Simulation summary

Hf3Cu2Al7 [R-3m] by BEEF-vdW → density of states within about 0.4 eV of the Fermi energy 0.362 states/eV per atom
rhombohedral RbLaS2 [R-3m] by DFT-r2SCAN → average volume per atom 30.8 Å³/atom; vs observed: volume 30.54 Å³/atom (293 K, diffraction)
nickel(II) tungstate (NiWO$_4$) [P2/c], selenium at the oxygen position (Se$_{O}$) (next to 1 Ni and 2 W), 1 of 16 replaced by optPBE-vdW (remark: not the ground state) → calculated HOMO-LUMO gap 0.119 eV
MgLa$_3$Al$_2$ (110) [P4/mmm], 5.3 Å thick film by mBEEF → calculated energy gap 0.00 eV
RaMnTeO$_6$ [P312], neutral oxygen monovacancy (V$_{O}$), simulation box of 27 atoms by DFT-PBEsol (remark: doubtful: the cell isn't fully relaxed) → total spin moment m$_s$ of the cell 9 μ_B, largest single-site spin moment (m$_{max}$) 2.449 μ_B
TaRe$_3$S$_4$Te$_4$ [R3m], vanadium at the tantalum position, 1 of 4 replaced by HSEsol → density of states within about 0.4 eV of the Fermi energy 0.278 states/eV per atom
NbO [Pm-3m], Mn substituting for Nb, 1 in 12 by PBEsol+DMFT → largest local d moment surviving at long times in the paramagnet 4.260 μ_B, highest instantaneous on-site magnetic moment of the d electrons 4.362 μ_B
CrPO$_4$F [C2/c] by DFT-HSE06 → calculated HOMO-LUMO gap 1.308 eV, largest single-site spin moment (m$_{max}$) 2.043 μ_B
Au3CuIn2Sn6 [P-3m1], (10-10) surface, 7.6 Å film by DFT-r2SCAN → WF 4.23 eV
Au2Ag7Ga2 [C2/m], (110) surface, 13.9 Å film by DFT (LDA) (remark: doubtful: it includes the strain energy of another functional's geometry) → specific surface energy 1.24 J/m2
Cu$_2$NiAsS$_4$ (100) [I$\bar{4}$2m], 5.2 Å thick film by vdW-DF-C09 → density of states within about 0.2 eV of the Fermi energy 0.351 states/eV per atom
Ta5Mo2 [R-3m] by DFT-HSE06 → elastic tensor component C$_{33}$ 373.4 GPa, elastic tensor component C$_{44}$ 84.69 GPa, VRH Poisson's ratio 0.335